compound; space group; case; method; remark; result; experiment
Pb6O; P-31c, no. 163; -1% (0001) biaxial strain; PBEsol; -; volume 26 A^3/atom; -
SnCs2ICl5; I4mm, no. 107; +3% (100) biaxial strain; PBE; -; "cell length c 10.98 Å; density ρ 3.277 g/cm3; average nearest-neighbor distance 2.841 Å; smallest first-neighbour distance of chlorine 2.470 Å; maximum distance from Cl to its first-shell neighbors 2.492 Å; ε_⊥ (normal to the (100) plane) -1.731 %"; -
H2NiO2; P-3m1; +1.5% biaxial strain in the (0001) plane; rev-vdW-DF2; -; "largest on-site spin moment 1.589 μB; strain-induced change in total energy 1.921 meV atom⁻¹; average in-plane stress (tensile positive) 3.165 GPa"; unstrained H2NiO2 (beta, brucite type, P-3m1): ordered moment 2 μB (powder, for Ni, neutron diffraction)
ScBa2Cu3O7; Pmmm; -; PBEsol; doubtful; electronic density of states near the Fermi level (within about 0.4 eV) 0.284 states/eV per atom; -